First-principles data

Formula; Symmetry; Case; Functional; Remark; Result; lab value
Al5PAsSb3; Imm2; at 2 GPa; r²SCAN; -; wavenumber of the lowest-lying optical phonon at the Brillouin zone centre (negative if imaginary) 56.77 cm-1; -
Ba1 S3 Sn2; I4/mmm; -; r²SCAN; -; "orientationally averaged effective hole mass (harmonic average) 0.139 m0; median energy of optical transitions 2.853 eV"; -
Si1 Zn1; R-3m; -; BEEF-vdW; -; cell volume per atom 15.4 Å³/atom; -
ordered Sc0.5Ga0.5N; C2/m; -; r²SCAN; -; E_f -1.16 eV/atom; -
Al1 Ca1 Hf1 Ir2; I-4m2; -; PET-OMat-S (machine-learned potential); without LO-TO splitting; top zone-centre optical mode 304 cm-1; -
Mo2 S2 Se4 W1; Cm; under uniaxial strain of -1.2% in the [010] direction; GFN1-xTB (tight binding); -; theoretical Eg (direct) 1.532 eV; -
C2 P1 Ti4 Zn1; P-6m2; -; MACE-MPA-0 (machine-learned potential); -; "VRH shear modulus G 88.93 GPa; polycrystalline Young's modulus (Hill) 225.8 GPa; elastic stiffness coefficient c11 288.1 GPa; elastic stiffness coefficient c12 109.4 GPa; elastic stiffness coefficient c13 109.6 GPa; elastic stiffness coefficient c33 242.0 GPa"; -
Ge2 Ni6 Si1; P-6; -; DFT-LDA; -; electronic DOS in a window of about ±0.2 eV centered on the Fermi energy 0.344 states/eV per atom; -
In1 Pt3; Cmmm; -; HSEsol+SOC; -; "electronic DOS in a window of about ±0.2 eV centered on the Fermi energy 0.317 states/eV per atom; mean Fermi speed 5.774 10⁵ m/s"; -
Ir1 Ta2 Ti1; Fm-3m; -; HSE12s; -; "electronic DOS in a window of about ±0.2 eV centered on the Fermi energy 0.592 states/eV per atom; mean Fermi speed 4.365 10⁵ m/s; VRH shear modulus G 65.12 GPa; polycrystalline Young's modulus (Hill) 179.4 GPa; elastic stiffness coefficient c11 346.3 GPa; elastic stiffness coefficient c12 192.1 GPa"; -
ordered CaSe0.25Te0.75; Cmmm; under uniaxial strain of -3% in the [010] direction; GGA-PBEsol; doubtful; low-frequency dielectric constant 12.7; -
In1 O1 Y3; Pm-3m; using the Y3AlO cell parameters; MS2; -; theoretical E_gap 0.00 eV; -
Co6 Pb2 Sn1 Zn3; Immm; -; r²SCAN; -; "theoretical density 10.86 g/cm^3; average nearest-neighbor distance 2.586 angstrom; unit-cell edge length a 4.266 angstrom; unit cell dimension b 6.055 angstrom; c-axis lattice parameter 12.82 angstrom; mean interatomic distance between tin and its 8 nearest neighbouring atoms 2.581 angstrom"; -
HfGeO4; Cmmm; -; GGA-PBEsol; -; "vt (polycrystal) 3.794 km s⁻¹; Debye temperature ΘD from the average sound velocity 566.3 K"; -
Cu2In; Cmcm; at 2 GPa; HSE; -; electronic DOS in a window of about ±0.2 eV centered on the Fermi energy 0.234 states/eV per atom; -
Ag1 Pd1 Y2; P4/mmm; -; HSE; doubtful: it includes the strain energy of another functional's geometry; E_f -0.68 eV/atom; -
Cd1 Hg5 Te6; P3m1; -; BEEF-vdW; -; wavenumber of the lowest-lying optical phonon at the Brillouin zone centre (negative if imaginary) 13.29 cm-1; -
HP1-SiS2; P2_1/c; -; PET-OMat-S+D3(BJ) (machine-learned potential); -; cell volume per atom 22.3 Å³/atom; SiS2 (I-42d): volume 21.34 Å³/atom (diffraction)
Pt1 Rh7; Fm-3m; -; MS2; -; electronic DOS in a window of about ±0.2 eV centered on the Fermi energy 1.285 states/eV per atom; -
GaAl4As3P2; R3m; -; GGA-PBEsol; -; E_f -0.45 eV/atom; -
In2 Ir1 Rh1; P4/mmm; -; PBEsol+DMFT; -; "largest screened d-shell local moment in the paramagnetic phase 0.091 Bohr magnetons; largest unscreened (instantaneous) d-shell local moment 1.124 Bohr magnetons; mass enhancement m*/m 1.081"; -
Ag2 Cd1 Se1 Sn1 Te3; Cm; -; r²SCAN; -; average nearest-neighbor distance at the 4-coordinate Ag site 2.748 angstrom; -
Nb3Pd; Pm-3n; -; WC; -; electronic DOS in a window of about ±0.2 eV centered on the Fermi energy 1.267 states/eV per atom; -
Ge2 In2 S1 Te4; P-3m1; -; r2SCAN+rVV10; -; electronic DOS in a window of about ±0.2 eV centered on the Fermi energy 0.123 states/eV per atom; -
B1 Pt1; P-3m1; -; r²SCAN; -; cell volume per atom 11.6 Å³/atom; B1 Pt1 (P63/mmc): volume 9.91 Å³/atom (diffraction)
Co1 Fe2 Ru1 Si4 Sr2; C222; -; PBEsol+DMFT; -; "largest screened d-shell local moment in the paramagnetic phase 0.407 Bohr magnetons; largest unscreened (instantaneous) d-shell local moment 1.739 Bohr magnetons; mass enhancement m*/m 1.367"; -
Br5 Cl1 Sn2 Sr1; Cm; -; HSE; -; theoretical Eg (direct) 3.456 eV; -
Cu1 Fr5 O2 Se1; P4/mmm; -; optPBE-vdW; -; cell volume per atom 39.6 Å³/atom; -
Al3 Cu1 Rh2; P3m1; -; HSE; -; electronic DOS in a window of about ±0.2 eV centered on the Fermi energy 0.476 states/eV per atom; -
As1 Li1 O5 Zr1; C2/c; -; AM05; -; E_f -2.18 eV/atom; -
Be1 Na1 Sb1; P6_3/mmc; -; r2SCAN+D3(BJ); -; cell volume per atom 22.4 Å³/atom; volume 23.10 Å³/atom (diffraction)
N2 Zr3; R-3m; pressurized to 4.5 GPa; DFT-LDA; -; theoretical E_gap 0.00 eV; -